First-principles data

In the lab, bulk Ta2O5 (Amm2) shows a band gap of 4.0 eV (powder, diffuse reflectance). Calculations on a Ta2O5(010) slab (Cmmm) (19.5 Å thin film) with PBEsol yield a calculated smallest direct gap of 1.910 eV.

With GLLB-SC, we obtain for a SnSiO4(010) slab (P21/c) (9.1 Å thin film) a calculated smallest direct gap of 4.477 eV.

Calculations on a 2D slab of GeSb2SeTe3 (R3m) (2 layers thick) with LDA (remark: doubtful: the gap is so narrow that the bands may be crossed or inverted) yield a calculated smallest direct gap of 0.097 eV.

With PBEsol, we obtain for a Zn4MgTe5(11-20) slab (R3m) (8.7 Å thin film) a calculated smallest direct gap of 1.939 eV.

Calculations on a GaIn3P2As2(010) slab (Cm) (6.2 Å thin film) with MS2 yield a calculated smallest direct gap of 0.854 eV.

With HSE06@PBE, we obtain for a 2D slab of MoWO6 (Pm) (2 layers thick) a calculated smallest direct gap of 3.317 eV.

Calculations on an YF3(10-10) slab (P-3m1) (6.8 Å thin film) with PBE0@PBE yield a calculated smallest direct gap of 10.25 eV.

In experiments on bulk AlP (phase not stated), the smallest direct gap is 3.62 eV (77 K). Calculations on the (10-10) surface of wurtzite AlP (P63mc) (16.7 Å film) with PBE+D3(BJ) yield a calculated smallest direct gap of 1.923 eV.

As measured, GeS (Pnma) has a smallest direct gap of 1.6 eV (single crystal, room-temperature absorption). Calculations on GeS (R3m) with PBEsol yield a calculated smallest direct gap of 0.282 eV.

In the lab, GaTe (P63/mmc) shows a smallest direct gap of 1.45 eV (film, optical transmission). With LDA, we obtain for a 2D slab of epsilon-GaTe (layer count 1) a calculated smallest direct gap of 1.994 eV.

With HSE06, we obtain for the (100) surface of HfTiO4 (I-4m2) (3.9 Å film) a calculated smallest direct gap of 5.754 eV.

With HSE06, we obtain for a GaScN2(11-20) slab (P3m1) (10.1 Å thin film) a calculated smallest direct gap of 3.008 eV.